Computed values

When the Fe3MnSi4 (321) surface (space group Im-3m) (NM calculation) is calculated with DFT-r2SCAN, the surface formation energy is 2.50 J m⁻².
We ran DFT-r2SCAN on Al7Cu16LaCa5 (space group P4/mmm) and found that its volume is 16.5 Å^3/atom.
We ran DFT-r2SCAN on pyrochlore Mn2Y2O7 and found that its volume is 11.0 Å^3/atom. In the lab, it shows a volume of 11.06 Å³/atom (298 K, diffraction).
We ran DFT-r2SCAN on HfRu2In2 (space group I4/mmm) and found that its shear modulus of elasticity is 79 GPa and its Young's modulus is 202 GPa.